Computed values

Task: estimate the vdW-DF-cx result for a free-standing 2D crystal of N<sub>2</sub>S<sub>3</sub>Cl<sub>2</sub> (thiodithiazyl dichloride) (space group P2<sub>1</sub>) (3 layers thick) (remark: doubtful).
Answer: electron affinity 4.35 eV

Task: estimate the HISS result for the (001) surface of FePTe (space group P21/c) (13.7 Å film).
Answer: theoretical band gap 0.00 eV

Task: estimate the DFT-LDA result for Rh<sub>3</sub>Si (space group I4/mcm).
Answer: density of states within about 0.2 eV of the Fermi level 0.863 states/eV per atom

Task: estimate the hybrid DFT (HSE06) result for the (0001) surface of TaCo<sub>3</sub> (space group P6<sub>3</sub>/mmc) (8.2 Å thick film).
Answer: work function 4.68 eV

Q: What does hybrid DFT (HSE06) give for the point defect Si<sub>Sb</sub> in Gd<sub>3</sub>Cu<sub>3</sub>Sb<sub>4</sub> (space group I-43d) (1 in every 16 substituted)?
A: The net spin moment of the cell is 83 μB and the largest spin moment on one atom is 6.894 μB.

Q: What does hybrid DFT (HSE06) give for the (100) surface of Co<sub>5</sub>Pt<sub>4</sub> (space group I4/mmm) (7.8 Å thick film)?
A: The largest spin moment on one atom is 2.362 μB.

Q: What does hybrid DFT (HSE06) give for the (11-20) surface of Ag2PdSn (space group P-6m2) (4.5 Å film)?
A: The work function is 4.38 eV.

Q: What does DFT (r2SCAN) give for the (001) surface of BaLa<sub>2</sub>SnO<sub>6</sub> (space group P2<sub>1</sub>/c) (13.1 Å thick film)?
A: The electron affinity is 0.80 eV.

Task: estimate the DFT (r2SCAN) result for BaIn<sub>6</sub>AlGa (space group P4mm).
Answer: volume 26.5 Å³/atom

Q: What does DFT (r2SCAN) give for the point defect W<sub>Hf</sub> in Hf<sub>6</sub>Zr<sub>2</sub>N (space group Fm-3m) (1 in every 24 substituted)?
A: The density of states within about 0.4 eV of the Fermi level is 1.006 states/eV per atom.

Task: estimate the hybrid DFT (HSE06) result for a (100)-oriented film of Ta<sub>6</sub>Nb (thickness ≈ 10 Å, indexed as {210} in the underlying cubic cell).
Answer: density of states within about 0.2 eV of the Fermi level 0.973 states/eV per atom

Q: What does DFT (r2SCAN) give for the neutral point defect Va<sub>Pb</sub> in CaPtPb<sub>2</sub>O<sub>6</sub> (space group Cmmm) (30-atom supercell, elemental reference states)?
A: The defect formation energy is 5.75 eV.

Task: estimate the hybrid DFT (HSE06) result for Ag substituting for Ir (13-fold site) in HfIr5Al4 (space group P4/mmm) (1 in 20).
Answer: density of states within about 0.4 eV of the Fermi level 0.146 states/eV per atom

Task: estimate the mBEEF result for VNi<sub>3</sub> (space group P6<sub>3</sub>/mmc).
Answer: volume 10.8 Å³/atom
When VNi3 (I4/mmm) is measured, the volume is 11.31 Å³/atom (diffraction).

Q: What does HSE12s give for the (101) surface of Ca<sub>5</sub>Mg<sub>4</sub>Y (space group P4/mmm) (3.8 Å thick film)?
A: The density of states within about 0.2 eV of the Fermi level is 0.891 states/eV per atom.

Q: What does WC give for Nb<sub>12</sub>Al<sub>5</sub>SiC<sub>6</sub> (space group P-62m)?
A: The density of states within about 0.4 eV of the Fermi level is 0.375 states/eV per atom.

Q: What does r2SCAN+SOC give for the (110) surface of CaIrGaSn (space group Cmc2<sub>1</sub>) (11.8 Å thick film)?
A: The work function is 4.47 eV.

Task: estimate the hybrid DFT (HSE06) result for a neutral Se vacancy in Cd4MnSe4Te (space group I-4) (30-atom cell, from the pure elements).
Answer: defect formation energy 3.23 eV

Task: estimate the LDA+U result for the (101) surface of Rb<sub>2</sub>VF<sub>2</sub>Br<sub>4</sub> (space group I4/mmm) (11.6 Å thick film).
Answer: theoretical band gap 1.49 eV

Task: estimate the hybrid DFT (HSE06) result for the (110) surface of Y<sub>3</sub>Te<sub>2</sub>Se (space group I4/mmm) (11.8 Å thick film).
Answer: work function 2.98 eV

Q: What does hybrid DFT (HSE06) give for the (11-20) surface of La<sub>2</sub>RuSi (space group R3m) (10.4 Å thick film)?
A: The theoretical band gap is 0.00 eV.

Task: estimate the hybrid DFT (HSE06) result for BaSrNiMoO<sub>6</sub> (space group F-43m).
Answer: net moment 0.20 μB/atom

Q: What does hybrid DFT (HSE06) give for BaMgAg (space group I4/mmm)?
A: The theoretical band gap is 0.00 eV.

Task: estimate the hybrid DFT (HSE06) result for the (010) surface of Mg<sub>4</sub>La<sub>2</sub>PtPd (space group Amm2) (10.7 Å thick film).
Answer: theoretical band gap 0.00 eV